monoclinic FeAsO4 (P21/c): theory against experiment

Formation energy: calculated: HSE06 -1.47 eV/atom; r²SCAN+U -1.54 eV/atom; r²SCAN+rVV10 -1.498 eV/atom; r²SCAN -1.46 eV/atom | expt.: -899 kJ/mol, or -1.553 eV/atom (formation enthalpy, 298.15 K, calorimetry)
Volume: calculated: r²SCAN 12.54 Å³/atom; HSE06 12.66 Å³/atom; r²SCAN+U 12.54 Å³/atom; r²SCAN+rVV10 12.32 Å³/atom | expt.: 12.36 Å³/atom (diffraction)
Density: calculated: r²SCAN 4.3 g/cm³; HSE06 4.26 g/cm³; r²SCAN+rVV10 4.37 g/cm³; r²SCAN+U 4.3 g/cm³ | expt.: 4.32 g/cm³ (monoclinic, single crystal, specific gravity)